DFT results

DFT-PBEsol gives Mo$_{6}$GaAs (Pm-3, no. 200) (remark: doubtful) a density of states within about 0.2 eV of the Fermi level of 0.470 states/eV per atom.
DFT-r2SCAN predicts that TiSe$_{2}$ (P6$_{3}$/mmc, no. 194) (at a pressure of 2 GPa) (remark: doubtful) has a density of states within about 0.2 eV of the Fermi level of 0.211 states/eV per atom.
DFT-PBE gives alpha-Ti (P63/mmc) (+0.75% uniaxial strain along [0001]) a density of states within about 0.2 eV of the Fermi level of 1.113 states/eV per atom, a mean Fermi velocity of 2.668 10⁵ m/s, an energy relative to the unstrained cell of 0.417 meV/atom and a uniaxial stress, positive in tension of 1.100 GPa.
DFT-r2SCAN predicts that LaYCu$_{2}$Sb$_{4}$ (P4mm, no. 99) (uniaxially strained by +2.4% along [100], zero transverse strain) has a density of states within about 0.2 eV of the Fermi level of 0.315 states/eV per atom, an energy relative to the unstrained cell of 5.436 meV/atom and a uniaxial stress, positive in tension of 2.917 GPa.
DFT-PBE predicts that ZrPt$_{3}$Si$_{3}$Ge (Pm, no. 6) has a density of states within about 0.2 eV of the Fermi level of 0.443 states/eV per atom.
DFT (LDA) gives Ag (Fm-3m) (remark: doubtful) a density of states within about 0.2 eV of the Fermi level of 0.256 states/eV per atom.
DFT-PBEsol gives Nb$_{2}$Ti$_{3}$N$_{5}$ (Immm, no. 71) (fixed Hf$_{2}$Ti$_{3}$N$_{5}$ cell) a density of states within about 0.2 eV of the Fermi level of 0.476 states/eV per atom.
DFT-r2SCAN predicts that Sr$_{2}$In$_{2}$AlPb (P3m1, no. 156) (uniaxially strained by +3.6% along [1-100], zero transverse strain) has a density of states within about 0.2 eV of the Fermi level of 0.527 states/eV per atom.
DFT-PBE predicts that alpha-Al has a density of states within about 0.2 eV of the Fermi level of 0.414 states/eV per atom.
DFT (LDA) gives Au$_{2}$Bi (Fd-3m, no. 227) a density of states within about 0.2 eV of the Fermi level of 0.226 states/eV per atom.
DFT (LDA) predicts that TaMoCSi (R3m, no. 160) (biaxially strained by +1.6% in the (0001) plane) has a density of states within about 0.2 eV of the Fermi level of 0.805 states/eV per atom and a mean Fermi velocity of 3.628 10⁵ m/s.
DFT (LDA) predicts that CuSn$_{3}$O$_{4}$ (P4mm, no. 99) (biaxially strained by +3% in the (001) plane) has a density of states within about 0.2 eV of the Fermi level of 0.249 states/eV per atom.
DFT-PBEsol predicts that hcp Sc (at a pressure of 3 GPa) has a density of states within about 0.2 eV of the Fermi level of 1.817 states/eV per atom and a mean Fermi velocity of 2.602 10⁵ m/s.
DFT-PBE gives Ba2TiTaO6 (P4/mmm) a density of states within about 0.2 eV of the Fermi level of 0.244 states/eV per atom, a spin polarisation near the Fermi level of 5.05 %, a shear modulus (Hill average) of 101.9 GPa, a Young's modulus (Hill average) of 253.3 GPa, an elastic constant C11 of 320.3 GPa and an elastic constant C12 of 95.79 GPa.
DFT (LDA) predicts that a two-dimensional crystal of TiSnS$_{2}$Se$_{2}$ has a density of states within about 0.2 eV of the Fermi level of 0.171 states/eV per atom.
DFT-PBE predicts that GdLaPd4 (F-43m) (remark: doubtful) has a density of states within about 0.2 eV of the Fermi level of 0.436 states/eV per atom and a spin polarisation near the Fermi level of -25.13 %.
DFT-PBEsol predicts that BaZrAl4Ge4 (P2/m) (-1% biaxial strain in the (001) plane) has a density of states within about 0.2 eV of the Fermi level of 0.412 states/eV per atom.
DFT-r2SCAN predicts that CaF2-type CoSi$_{2}$ (at a pressure of 3 GPa) has a density of states within about 0.2 eV of the Fermi level of 0.315 states/eV per atom, a mean Fermi velocity of 8.000 10⁵ m/s and a melting point of 1987 K. As measured, CoSi2 (Fm-3m) at ambient pressure has a melting point of 1599 K.
DFT-r2SCAN predicts that MnP-type IrSi (at a pressure of 2.5 GPa) has a density of states within about 0.2 eV of the Fermi level of 0.345 states/eV per atom.
DFT-PBEsol predicts that Sn$_{2}$CSi (P3m1, no. 156) (ε_[0001] = +2.4%, uniaxial) has a density of states within about 0.2 eV of the Fermi level of 0.221 states/eV per atom, a mean Fermi velocity of 4.383 10⁵ m/s, an energy relative to the unstrained cell of 5.651 meV/atom and a uniaxial stress, positive in tension of 3.560 GPa.
DFT-PBEsol gives YAgGe (P-62m, no. 189) a density of states within about 0.2 eV of the Fermi level of 0.147 states/eV per atom, a shear modulus (Hill average) of 57.81 GPa, a Young's modulus (Hill average) of 144.5 GPa, an elastic constant C11 of 162.4 GPa, an elastic constant C12 of 53.50 GPa and an elastic constant C13 of 68.48 GPa.
TPSS gives CoPt$_{2}$NiSi$_{4}$ (Pm, no. 6) (biaxially strained by -2% in the (010) plane) (remark: doubtful: the average over energy may be far from the value at the Fermi level itself, and can even change the other way) a density of states within about 0.2 eV of the Fermi level of 0.291 states/eV per atom.
revPBE predicts that GeScInSe₄ (#119) (+1% biaxial strain parallel to (001)) has a density of states within about 0.2 eV of the Fermi level of 0.282 states/eV per atom, an energy relative to the unstrained cell of 1.743 meV/atom and a mean in-plane stress, positive in tension of 1.014 GPa.
AM05 gives Li$_{2}$AgSn (F-43m, no. 216) a density of states within about 0.2 eV of the Fermi level of 0.270 states/eV per atom and a mean Fermi velocity of 9.984 10⁵ m/s.
DFT-PBE gives CuZnO$_{2}$ (P4/mmm, no. 123) a density of states within about 0.2 eV of the Fermi level of 0.384 states/eV per atom and a mean Fermi velocity of 4.479 10⁵ m/s.
r2SCAN+rVV10 gives FeAuNi$_{2}$ (R-3m, no. 166) a density of states within about 0.2 eV of the Fermi level of 0.857 states/eV per atom, a mean Fermi velocity of 3.913 10⁵ m/s, a spin polarisation near the Fermi level of -67.94 % and a largest spin moment on one atom of 3.046 μB.
DFT-PBEsol predicts that Ti$_{2}$WAl$_{5}$ (Pmm2, no. 25) (biaxially strained by -1% in the (001) plane) has a density of states within about 0.2 eV of the Fermi level of 0.589 states/eV per atom, an energy relative to the unstrained cell of 1.884 meV/atom and a mean in-plane stress, positive in tension of -1.907 GPa.
DFT-PBE gives Ti$_{2}$NbCN$_{2}$ (Imm2, no. 44) (fixed Ti$_{2}$HfCN$_{2}$ cell) a density of states within about 0.2 eV of the Fermi level of 0.396 states/eV per atom.
optB88-vdW gives OsSi (Pm-3m) (+1.5% shear strain between [110] and [001]) (remark: doubtful) a density of states within about 0.2 eV of the Fermi level of 0.148 states/eV per atom.
DFT-r2SCAN gives KCu$_{4}$S$_{3}$ (P4/mmm, no. 123) a density of states within about 0.2 eV of the Fermi level of 0.450 states/eV per atom.
DFT-PBEsol predicts that TiMo2CrB4 (Amm2) (+1% biaxial strain in the (100) plane) has a density of states within about 0.2 eV of the Fermi level of 0.528 states/eV per atom, a spin polarisation near the Fermi level of 11.06 % and a largest spin moment on one atom of 0.620 μB.
DFT-PBEsol predicts that MnFeCo2Ni4 (Pmm2) has a density of states within about 0.2 eV of the Fermi level of 1.061 states/eV per atom, a spin polarisation near the Fermi level of -5.81 % and a largest spin moment on one atom of 2.733 μB.